r²SCAN+rVV10 gives CdPbSe₂ (cadmium lead selenide) (space group P6̄m2, no. 187) (keeping the CdSnSe₂ lattice) a calculated energy band gap of 0.0 eV.
HSE06@PBE gives β-cristobalite silica (space group Fd3̄m, no. 227) (under uniaxial strain of +2.4% in the [001] direction) a calculated energy band gap of 7.2 eV. In experiments on unstrained SiO2 (quartz, P3121), the band gap is 9.0 eV (approximate).
GGA-PBE gives ScGa₂AlO₆ (scandium gallium aluminum oxide) (space group P4/mmm, no. 123) (pressurized to 3 GPa) a calculated energy band gap of 0.0 eV.
SCAN predicts that Ti2Ru4RhAl3 (space group P4mm) (-0.75% biaxial strain in the (110) plane) has a calculated energy band gap of 0.0 eV.
WC predicts that TiSiO4 (space group Cmmm) (on the lattice of SnSiO4) has a calculated energy band gap of 1.0 eV.
GW (G0W0 from LDA) gives Y₂InN₃ (yttrium indium nitride) (space group P3̄m1, no. 164) (pressurized to 5 GPa) a calculated energy band gap of 2.2 eV.
WC gives NbP (niobium phosphide) (space group I4₁md, no. 109) (pressurized to 2 GPa) a calculated energy band gap of 0.0 eV. In the lab, NbP (I41md) at ambient pressure shows a band gap of 0 eV (a metal, no gap).
GGA-PBEsol predicts that Na2CdSnSe4 (space group I-42m) has a calculated energy band gap of 1.3 eV.
r2SCAN meta-GGA predicts that Al₂ScInN₄ (aluminum scandium indium nitride) (space group I4̄m2, no. 119) has a calculated energy band gap of 2.4 eV.
revTPSS gives Hf₂ZrRuN₄ (hafnium zirconium ruthenium nitride) (space group Pmmm, no. 47) (biaxial ε∥ = -0.8%, (001) plane) a calculated energy band gap of 0.0 eV.
HSE06@PBE gives tetragonal lithium indium oxide a calculated energy band gap of 3.3 eV. Measurements on it find a band gap of 4.0 eV (tetragonal, powder, UV-vis diffuse reflectance).
revTPSS predicts that AlInO₃ (aluminum indium oxide) (space group R3c, no. 161) has a calculated energy band gap of 2.5 eV.
GGA-PBE gives PbSnGe₂Si₁₆ (space group Pm, no. 6) (biaxial ε∥ = +3%, (001) plane) a calculated energy band gap of 0.0 eV.
HSE06@PBE predicts that La2WO6 (space group I-42m) (+2% biaxial strain in the (001) plane, other dimensions held) has a calculated energy band gap of 5.9 eV.
HSE06 hybrid DFT predicts that InGa₃P₄ (indium gallium phosphide) (space group R3m, no. 160) (under biaxial strain of +3% in the (0001) plane, other dimensions fixed) has a calculated energy band gap of 1.6 eV.
r2SCAN meta-GGA gives intermetallic Zr₃Bi (space group P6₃/mmc, no. 194) a calculated energy band gap of 0.0 eV. Experiment gives Zr3Bi (A15, Pm-3n) a band gap of 0 eV (a metal, no gap).
HSE06@PBE gives Pb₂OF₂ (space group C2/m, no. 12) (keeping the Sn₂OF₂ lattice) a calculated energy band gap of 3.6 eV.
rev-vdW-DF2 predicts that PdPtSTe (space group R3m, no. 160) has a calculated energy band gap of 0.0 eV.
r2SCAN meta-GGA gives PbGeO₂ (space group Cm, no. 8) (keeping the SnGeO₂ lattice) a calculated energy band gap of 1.6 eV.
GW (G0W0 from LDA) predicts that CuAu-ordered Ga₂AsP (space group P4̄m2, no. 115) (under biaxial strain of -4.5% in the (001) plane, other dimensions fixed) has a calculated energy band gap of 1.4 eV. When unstrained GaP0.5As0.5 (alloy, F-43m) is measured, the band gap is 2.05 eV.
PBE+D3(BJ) predicts that WMoP₂I₂ (space group P6̄m2, no. 187) (pressurized to 3 GPa) has a calculated energy band gap of 0.0 eV.
PBE+D3(BJ) gives AlIn₅As₆ (aluminum indium arsenide) (space group Cm, no. 8) (under uniaxial strain of +1% in the [010] direction) (remark: doubtful: so small a gap may close between the k-points) a calculated energy band gap of 0.0 eV.
GGA-PBEsol predicts that TaSbO₅ (space group Cmmm, no. 65) (pressurized to 10 GPa) has a calculated energy band gap of 0.5 eV.
LDA+SOC gives Mg₄CBr₄ (space group I4/mmm, no. 139) (pressurized to 6 GPa) a calculated energy band gap of 1.1 eV.